Simulation summary

With MACE-MPA-0 (machine-learned potential), we obtain for Hf9Pd11 (space group I4/m, tetragonal) an atomic volume of 18 Å³ per atom. Calculations on Hg5MgSe6 (space group R32, rhombohedral) with GGA-PBEsol yield an atomic volume of 28 Å³ per atom. Calculations on L12 Ni3Pt (space group Pm-3m, cubic) (under uniaxial strain of -1.5% in the [110] direction) with PET-OMat-S (machine-learned potential) yield an atomic volume of 12 Å³ per atom. With PET-OMAD-S (machine-learned potential), we obtain for Pd5Ti2Zr (space group P4/mmm, tetragonal) an atomic volume of 16 Å³ per atom. With MACE-MPA-0 (machine-learned potential), we obtain for Heusler AlNi2Ti an atomic volume of 13 Å³ per atom. With WC, we obtain for Mg3TeSe2 (space group Immm) (-1% biaxial strain in the (010) plane) an atomic volume of 22 Å³ per atom. Calculations on Ba3Fe2Se9Sr (space group P3m1, trigonal) (pressure: 1.5 GPa) with HSE (remark: not the ground state) yield an atomic volume of 29 Å³ per atom. With r2SCAN+rVV10, we obtain for GaAlSe2 (space group P-6m2) an atomic volume of 25 Å³ per atom. Calculations on BaCdSr2Te4 (space group P2/m, monoclinic) with WC yield an atomic volume of 35 Å³ per atom. With PET-OMat-S (machine-learned potential), we obtain for Ga2MnO8Sb (space group Cmmm, orthorhombic) an atomic volume of 11 Å³ per atom. Calculations on AlIn4NSb4 (space group R3m, rhombohedral) with GGA-PBEsol yield an atomic volume of 30 Å³ per atom. Calculations on MnV4 (space group R-3m, rhombohedral) with MACE-MPA-0 (machine-learned potential) yield an atomic volume of 13 Å³ per atom. With MACE-MPA-0 (machine-learned potential), we obtain for GaN4Ti8 (space group I4/m, tetragonal) an atomic volume of 13 Å³ per atom. With r²SCAN, we obtain for In4Cd3 (space group R-3m) (at 1.5 GPa) an atomic volume of 24 Å³ per atom. With GGA-PBEsol, we obtain for CoNi2Cu2 (space group Imm2) an atomic volume of 11 Å³ per atom. With HSE, we obtain for Br2CuFeI2 (space group P1, triclinic) (-1% equibiaxial strain in (010)) an atomic volume of 36 Å³ per atom. With TM, we obtain for Al2B6Zn (space group P6/mmm, hexagonal) (P6/mmm chemical order, 42% hetero-pairs) an atomic volume of 8 Å³ per atom. Calculations on Al6Co5 (space group Immm, orthorhombic) (under uniaxial strain of -0.8% in the [100] direction) with r²SCAN yield an atomic volume of 12 Å³ per atom. Calculations on MgMoN2 (space group R-3m, rhombohedral) with GGA-PBEsol yield an atomic volume of 10 Å³ per atom. As measured, MgMoN2 (P63/mmc) has a volume of 9.68 Å³/atom (298 K, diffraction). With r²SCAN, we obtain for Ni3Pt2 (space group I4/mmm, tetragonal) an atomic volume of 13 Å³ per atom. Calculations on Re3Si (space group Fm-3m) with revTPSS yield an atomic volume of 14 Å³ per atom. Calculations on Cu3Pt2 (space group I4/mmm, tetragonal) with HSE yield an atomic volume of 13 Å³ per atom. Calculations on Al7Ta6 (space group R-3m, rhombohedral) with EAM (force field) yield an atomic volume of 18 Å³ per atom. Calculations on F5O2Pd (space group P1, triclinic) (pressure: 1 GPa) with rev-vdW-DF2 yield an atomic volume of 12 Å³ per atom. With GGA-PBEsol, we obtain for Sr2FeTaO6 (space group P4/mmm) (+3% biaxial strain in the (001) plane) an atomic volume of 13 Å³ per atom. Experimentally, unstrained Sr2FeTaO6 (P21/c) has a volume of 12.57 Å³/atom (diffraction). With r²SCAN, we obtain for Hf5Si3 (space group P6_3/mcm, hexagonal) an atomic volume of 18 Å³ per atom. Calculations on W2Mo2S2Te5Se (space group Cm) (-1.5% biaxial strain in the (001) plane) with HSE06+D3 yield an atomic volume of 23 Å³ per atom. Calculations on N5SiZr4 (space group R-3m, rhombohedral) with WC yield an atomic volume of 11 Å³ per atom. With PET-OMat-S (machine-learned potential), we obtain for B2In2N3Sb (space group Imm2, orthorhombic) an atomic volume of 19 Å³ per atom. Calculations on AuCo3InNi (space group P-6m2, hexagonal) with r²SCAN yield an atomic volume of 14 Å³ per atom. With HSE12, we obtain for CoTi4Zn3 (space group P4/mmm, tetragonal) an atomic volume of 15 Å³ per atom. Calculations on Pt3V (space group P6_3/mmc, hexagonal) (in the ferromagnetic phase) with HSE yield an atomic volume of 15 Å³ per atom. Experiment gives Pt3V (Pm-3m) a volume of 14.59 Å³/atom (diffraction).